Within PBE+U, ScFe2O4 (I41/a) is found to have a volume of 10.8 Å³/atom. Within PBEsol, ZrTi4N5 (I4/m) ((001) plane strained biaxially by -1%) is found to have a calculated band gap of 0.00 eV. Ba2ZrPbO6 (P4/mmm) was studied in PBEsol (remark: doubtful), where its hole mass (harmonic mean over directions) equals 0.842 m_e. ferroelectric orthorhombic HfO2 (-0.5% uniaxial deformation along [100]) was studied in PBE, where its volume equals 11.2 Å³/atom. When unstrained HfO2 (P21/c) is measured, the volume is 11.53 Å³/atom (diffraction). Within PET-OMAD-S (machine-learned potential), AlNbC2 (P6_3mc) (remark: without LO-TO splitting) is found to have a highest zone-center phonon frequency of 780 cm-1. ZnCdS2 (P4/mmm) was studied in PBEsol, where its volume equals 18.0 Å³/atom. Within r2SCAN, CuCrTaO4 (P4_122) is found to have a largest spin moment on one atom of 3.710 μB. Within r2SCAN+D3(BJ), TiOCl (Pmmn) is found to have a longest distance from Ti to its first shell of neighbours of 2.051 Å.